{"compound": "MgZn2Te3", "space_group": "P63mc", "method": "r²SCAN", "cell volume per atom [Å³/atom]": 30.3}
{"compound": "Zr₂NbRu₃Si₃", "space_group": "Amm2", "system": "-3% uniaxial strain along [010]", "method": "GGA-PBEsol", "cell volume per atom [Å³/atom]": 15.0}
{"compound": "TaTe₂", "space_group": "R3̄m", "method": "vdW-DF2", "cell volume per atom [Å³/atom]": 31.6, "experimental value": "TaTe2 (C2/m): volume = 26.32 Å³/atom (diffraction)"}
{"compound": "K₃TaO₈", "space_group": "I4̄2m", "system": "-1.5% biaxial strain in the (001) plane", "method": "r²SCAN+D3(BJ)-ATM", "cell volume per atom [Å³/atom]": 14.5}